DFT-HSE06 gives Nb$_5$Fe (P4/mmm, tetragonal) ((001)-plane biaxial strain: -0.8%) a magnetic moment per atom of 0.08 μB per atom.

GFN1-xTB (tight binding) gives In$_3$Ga$_4$P$_6$As (R3m, rhombohedral) ((0001)-plane biaxial strain: +1.5%) a volume per atom of 24.4 Å³/atom.

DFT-r2SCAN predicts that ZnSbInS$_4$ (Imma, orthorhombic) (remark: without LO-TO splitting) has a highest optical phonon frequency at Γ of 339 cm-1.

PET-OMAD-S (machine-learned potential) gives Na$_2$LiRhH$_6$ (Fm$\bar{3}$m, cubic) a volume per atom of 9.4 Å³/atom.

As measured, RbLiS (P4/nmm) has a volume of 23.67 Å³/atom (diffraction). DFT (LDA) predicts that RbLiS (F-43m) has a volume per atom of 27.5 Å³/atom.

DFT-r2SCAN predicts that IrNiCu4 (P4/mmm) (remark: doubtful) has an EPC constant λ of 0.293.

DFT-HSE06 gives Ba2OsBiO6 (R-3) (-1.5% uniaxial strain along [1-100]) (remark: not the ground state; doubtful: the cells may differ in a second way, such as a distortion that only some of them made, so their differences needn't come from the stated change) a calculated band-gap energy of 2.11 eV.

PET-OMAD-S (machine-learned potential) gives L12 ScIr$_3$ (Pm$\bar{3}$m, cubic) a lowest zone-center optical phonon frequency (negative if imaginary) of 124.0 cm-1.

Measurements on KNaC2N2 (phase not stated) find a refractive index of 1.465 (at 589 nm). DFT-PBEsol gives KNaC$_2$N$_2$ (Pmc2$_1$, orthorhombic) a relative permittivity ε$_r$ (electronic contribution, averaged over directions) of 1.651 and a polarization-averaged long-wavelength refractive index of 1.285.

DFT-r2SCAN predicts that TiMn$_2$O$_6$ (P$\bar{3}$1m, trigonal) (remark: not the ground state) has a lowest zone-center optical phonon frequency (negative if imaginary) of 202.9 cm-1.

DFT-HSE06 gives BeHgS$_2$ (P$\bar{4}$m2, tetragonal) a calculated lowest direct band-gap energy E$_{dir}$ of 1.990 eV.

PET-OMat-S (machine-learned potential) gives HfNiCuIn (F$\bar{4}$3m, cubic) an E$_f$ of -0.31 eV/atom.

LAK gives CaIr$_2$SiGe (I4mm, tetragonal) a N(E) within ~0.2 eV of E$_F$ of 0.251 states/eV per atom.

BLYP predicts that MnNi$_2$ (C2/m, monoclinic) (remark: not the ground state; doubtful: it includes the strain energy of another functional's geometry) has an E$_f$ of -0.06 eV/atom.

EAM (force field) gives Ta$_3$Mo$_5$ (Cmmm, orthorhombic) (remark: without LO-TO splitting) a highest optical phonon frequency at Γ of 252 cm-1.

BEEF-vdW predicts that TaAu (P4/mmm, tetragonal) has a N(E) within ~0.4 eV of E$_F$ of 0.802 states/eV per atom and a highest Γ-point phonon frequency of the simulation cell of 157.8 cm-1.

DFT-r2SCAN gives Ce2BiO2 (I4/mmm) a magnetic moment per atom of 0.29 μB per atom.

DFT-r2SCAN gives TiCu$_2$Ga (Fm$\bar{3}$m, cubic) a cell length a of 5.962 angstrom, a ρ of 7.667 g/cm3, a mean NN distance of 2.582 angstrom and a shortest Cu–X distance (X any atom) of 2.582 angstrom.

PET-MAD-S 1.6 (machine-learned potential) predicts that Sr$_2$CaSnTe$_4$ (P2/m, monoclinic) has a B$_0$ of 38 GPa.

PET-OMat-S (machine-learned potential) gives Ba$_2$PBr (R$\bar{3}$m, rhombohedral) a lowest zone-center optical phonon frequency (negative if imaginary) of 56.75 cm-1, a lattice thermal conductivity at 300 K, averaged over x, y and z of 1.538 W m-1 K-1, an in-plane (⊥ c) lattice thermal conductivity at 300 K of 1.921 W m-1 K-1, a c-axis κ$_{lat}$ at 300 K of 0.770 W m-1 K-1 and a mean phonon thermal conductivity κ$_{ph}$ at 300 K, excluding phonon-isotope scattering of 1.544 W m-1 K-1.

DFT-PBEsol gives BeZnTe$_2$ (Cm, monoclinic) (remark: doubtful) a m$_e$* of 0.55 m_e.

DFT-r2SCAN predicts that LiAgPb$_2$Cl$_6$ (R3, rhombohedral) has a cell length a of 7.089 angstrom, a cell parameter along the c axis of 18.27 angstrom, a ρ of 4.649 g/cm3 and a mean NN distance of 2.650 angstrom.

DFT-r2SCAN gives BaHN (I4mm, tetragonal) a harmonic average of the effective mass of holes over crystal directions of 0.798 m_e.

DFT-r2SCAN gives Tl$_3$VO$_4$ (Imm2, orthorhombic) a volume per atom of 19.7 Å³/atom.